Within MACE-MPA-0 (machine-learned potential), RuAl2 in P4/mmm is found to have a bulk modulus B of 127 GPa.

orthorhombic CdTiH3F3 in Pmmm, No. 47 was studied in PBEsol, where its electronic DOS in a window of about ±0.2 eV centered on the Fermi energy equals 0.125 states/eV per atom, its DOS spin polarization near E_F equals 61.26 % and its highest spin magnetic moment among all atomic sites equals 0.325 μ_B.

Within r2SCAN, monoclinic MgHg5S6 in Cm, No. 8 is found to have a m_h* (harmonic average over directions) of 0.165 m0.

orthorhombic TiVSi4 in Amm2, No. 38 was studied in PET-OMat-S (machine-learned potential), where its isotropic shear modulus μ (Hill approximation) equals 84.26 GPa, its Hill Young's modulus E_H equals 211.1 GPa, its Poisson's ratio (Hill) equals 0.253, its aggregate compressional wave velocity V_P equals 7.734 km/s, its transverse sound velocity v_t of the polycrystalline aggregate equals 4.450 km/s and its Debye temperature (elastic) equals 614.4 K.

Within MACE-MPA-0 (machine-learned potential), orthorhombic FeNiB2 in Amm2, No. 38 (+2% axial strain in the [010] direction) is found to have an average volume per atom of 8 Å³/atom.

Within LDA, monoclinic ordered WSnS2.5Se1.5 in Cm, No. 8 is found to have a heat of formation of -0.5 eV/atom.

Within r2SCAN, monoclinic ordered PbGe0.25Sn0.75 in P2, No. 3 (-2% axial strain in the [001] direction) is found to have an average volume per atom of 37 Å³/atom.

hexagonal Ti5Ga4 in P6_3/mcm, No. 193 was studied in PBEsol, where its electronic DOS in a window of about ±0.4 eV centered on the Fermi energy equals 1.042 states/eV per atom.

Within EAM (force field), Fe2CoPd5 in P4/mmm (+0.75% biaxial strain in the (100) plane) is found to have an average volume per atom of 14 Å³/atom.

triclinic ordered Se1.5S5.5As in P-1, No. 2 (+1.6% axial strain in the [001] direction) was studied in PBE+D3(BJ) (remark: doubtful), where its m_h* (harmonic average over directions) equals 1.413 m0.

Within MACE-MPA-0 (machine-learned potential), tetragonal Sr2HfRuO6 in P4/mmm, No. 123 (remark: not the ground state) is found to have an average volume per atom of 13 Å³/atom.

Within PBEsol, monoclinic ScAlSi2O7 in C2, No. 5 is found to have a D_calc of 3.465 g/cm³, a ⟨d_NN⟩ of 1.696 Å, a cell parameter a of 6.275 Å, a cell length b of 8.148 Å, a unit-cell parameter c of 4.600 Å and a ∠(a, c) of the conventional cell of 101.9 deg.

cubic RbCsPtI6 in F-43m, No. 216 was studied in PET-OMat-S (machine-learned potential), where its average volume per atom equals 44 Å³/atom.

tetragonal Pb2CuTeO6 in I4/m, No. 87 was studied in HSE06, where its net spin moment equals 0.1 μ_B/atom.

hexagonal YFeCo3B in P6/mmm, No. 191 was studied in PBE, where its heat of formation equals -0.3 eV/atom.

ScGa2AlO6 in Cm (at 2.5 GPa) was studied in PBE, where its first-shell Ga bond distance (max.) equals 1.991 Å and its ΔV/V_0 equals -1.842 %.

alpha-MgH2 in P42/mnm (at 4 GPa) was studied in PBE+D4, where its average volume per atom equals 9 Å³/atom. As measured, MgH2 (P42/mnm) at ambient pressure has a volume of 10.27 Å³/atom (diffraction).

AuCu3-type ScIn3 in Pm-3m was studied in r2SCAN+SOC (remark: doubtful), where its mean magnitude of the group velocity on the Fermi surface equals 6.041 10⁵ m/s.

A sheet of Bi2SeTe2 was studied in HSE06, where its calculated energy gap equals 1.5 eV.

Within r2SCAN+rVV10, rhombohedral PtTe in R-3m, No. 166 is found to have a calculated energy gap of 0.0 eV. Experiment gives it a band gap of 0 eV (a metal, no gap).

monoclinic ordered Hf0.5Zr0.25Ti0.25N in C2/m, No. 12 ([001], [010] shear strain component = +4.5%) was studied in PBEsol, where its electronic DOS in a window of about ±0.2 eV centered on the Fermi energy equals 0.354 states/eV per atom, its strain energy equals 12.06 meV/atom and its shear stress component equals 7.736 GPa.

Within LDA, trigonal B2NP in P3m1, No. 156 (-1% axial strain in the [1-100] direction) is found to have a strain energy of 1.281 meV/atom and a σ_uniaxial (tensile > 0) of -4.726 GPa.

Within PW91, Mn3Ir in P63/mmc (+2.4% biaxial strain in the (10-10) plane) is found to have an average volume per atom of 12 Å³/atom.

A sheet of Hf2ZrS6 (-1% biaxial strain in its plane) was studied in PET-OMat-S (machine-learned potential), where its strain energy equals 2.337 meV/atom and its average in-plane stress (tensile positive) equals -0.987 N/m.

Within r2SCAN, hexagonal MgS in P6_3mc, No. 186 (at 3 GPa) is found to have a calculated lowest direct bandgap of 4.411 eV.

Y3Mn6NiC2 in P63/mmc was studied in PBE, where its net spin moment equals 1.1 μ_B/atom.

Within PBEsol, orthorhombic ScTaO4 in Pnc2, No. 30 (+0.8% axial strain in the [001] direction) is found to have a cell parameter a of 5.122 Å, a cell length b of 4.751 Å, a unit-cell parameter c of 5.710 Å, a D_calc of 6.928 g/cm³, a ⟨d_NN⟩ of 1.949 Å and a shortest bond length from O to its first coordination sphere of 1.914 Å.

Within PBE, HfN in P-6m2 is found to have an average volume per atom of 12 Å³/atom. In the lab, HfN (Fm-3m) shows a volume of 11.53 Å³/atom (diffraction).

cubic HgMnAl4Se8 in F-43m, No. 216 was studied in PET-OMat-S (machine-learned potential) (remark: not the ground state), where its heat of formation equals -0.7 eV/atom.

Within PET-MAD-S 1.6 (machine-learned potential), monoclinic TaSbO5 in P2/m, No. 10 ((001) in-plane biaxial strain of +1.2%) is found to have an average volume per atom of 12 Å³/atom.

LiNbO3 in R3c (at 12 GPa) was studied in PBE, where its calculated lowest direct bandgap equals 3.709 eV. Experiment gives LiNbO3 (R3c) at ambient pressure a smallest direct gap of 4.12 eV (optical absorption).

trigonal Ga2InN3 in P-3m1, No. 164 was studied in PBE, where its cell parameter a equals 3.125 Å, its unit-cell parameter c equals 7.692 Å, its D_calc equals 7.561 g/cm³, its ⟨d_NN⟩ equals 2.187 Å, its shortest bond length from In to its first coordination sphere equals 2.308 Å and its first-shell In bond distance (max.) equals 2.308 Å.